Simulation summary

Ga5Si (P-62m) by PET-MAD-S 1.6 (machine-learned potential) -> cell volume per atom 17.3 Å^3/atom
magnesium iron hydride (Mg2FeH6) (Fm-3m, #225), at a pressure of 20 GPa by LDA -> cell volume per atom 5.8 Å^3/atom; vs measured: Mg2FeH6 (Fm-3m) at ambient pressure: volume = 7.38 Å³/atom (diffraction)
Li4KNBr2 (R-3m, #166) by PBEsol -> cell volume per atom 17.8 Å^3/atom
intermetallic Pt2Au (I4/mmm, #139) by PET-MAD-S 1.6 (machine-learned potential) -> cell volume per atom 16.1 Å^3/atom
Se2PtS6 (C2/m, #12) by HSE06+D3(BJ) -> cell volume per atom 19.7 Å^3/atom
lanthanum indium germanide (La2InGe) (Amm2, #38) by PBEsol -> cell volume per atom 28.7 Å^3/atom
intermetallic YHfPt4Ga2 (P-6m2, #187) by PET-OMat-S (machine-learned potential) -> cell volume per atom 18.2 Å^3/atom
c-BAs, -3% [001] uniaxial strain by LDA -> cell volume per atom 13.1 Å^3/atom; vs measured: unstrained BAs (F-43m): volume = 13.63 Å³/atom (diffraction)
zirconium molybdenum sulfide (ZrMoS4) (Pm, #6), +3% (001) biaxial strain by HSE06+D3(BJ) -> cell volume per atom 19.3 Å^3/atom
intermetallic TiNb (Fd-3m, #227) by LDA -> cell volume per atom 16.6 Å^3/atom
Sn2Ge3S2Se3 (R3m, #160), -0.75% [0001] uniaxial strain by r2SCAN -> cell volume per atom 24.5 Å^3/atom
silver lead bromide (AgPbBr3) (P1, #1) by r2SCAN -> cell volume per atom 36.9 Å^3/atom
intermetallic Mn2Fe3 (Fmmm, #69), at a pressure of 12 GPa by MEAM (force field) -> cell volume per atom 11.2 Å^3/atom
Hg2CuBS4 (I-4, #82) by PBEsol -> cell volume per atom 18.7 Å^3/atom
GaIn3Se2S2 (R3m, #160), at a pressure of 1.5 GPa by rVV10 -> cell volume per atom 26.4 Å^3/atom
PbSi6C (P3m1, #156) by r2SCAN -> cell volume per atom 19.3 Å^3/atom
lanthanum titanium oxide (La4Ti3O12) (R-3, #148), +1.2% (11-20) biaxial strain by PBEsol -> cell volume per atom 12.2 Å^3/atom; vs measured: unstrained La4Ti3O12 (R-3): volume = 12.33 Å³/atom (diffraction)
ZnS (P63mc), at 10 GPa by r2SCAN -> cell volume per atom 17.7 Å^3/atom; vs measured: ZnS (10-layer polytype, P63mc) at ambient pressure: volume = 19.76 Å³/atom (diffraction)
strontium calcium sulfide (SrCa3S4) (P4/mmm, #123), +0.75% [110] uniaxial strain by r2SCAN -> cell volume per atom 24.4 Å^3/atom
intermetallic LaCu3Al2 (P6/mmm, #191) by r2SCAN -> cell volume per atom 16.8 Å^3/atom
intermetallic Ta2V3Mn (R-3m, #166) by r²SCAN+rVV10 -> cell volume per atom 14.3 Å^3/atom
CMo2 (P-3m1, #164) by PET-MAD-S 1.6 (machine-learned potential) -> cell volume per atom 12.6 Å^3/atom
V2SiO5 (I41/amd) by MACE-MPA-0 (machine-learned potential) -> cell volume per atom 11.6 Å^3/atom
H2I3 (Fdd2, #43) by rVV10 -> cell volume per atom 30.2 Å^3/atom
Sn2BeMgP2As2 (P1, #1) by PBEsol -> cell volume per atom 23.2 Å^3/atom
intermetallic ScAgGa (Amm2, #38) by r²SCAN+rVV10 -> cell volume per atom 18.2 Å^3/atom
SnGe2C (R3m, #160), at a pressure of 6 GPa by r2SCAN -> cell volume per atom 18.3 Å^3/atom
copper bismuth tungsten oxide (CuBiW2O8) (P1, #1) by HSE06 -> cell volume per atom 13.5 Å^3/atom; vs measured: volume = 13.12 Å³/atom (diffraction)
Rb2H2Te (C2/c) by r2SCAN -> cell volume per atom 31.2 Å^3/atom
calcium tin oxide (Ca2SnO4) (Pbam, #55) by PBEsol+D3 -> cell volume per atom 12.9 Å^3/atom; vs measured: volume = 13.02 Å³/atom (diffraction)
Nb2Li2Se3O (P3m1, #156) by r2SCAN -> cell volume per atom 16.0 Å^3/atom
magnesium telluride (MgTe) (R3m, #160), at a pressure of 2 GPa by PET-OMat-S (machine-learned potential) -> cell volume per atom 32.8 Å^3/atom; vs measured: MgTe (P63mc) at ambient pressure: volume = 33.00 Å³/atom (diffraction)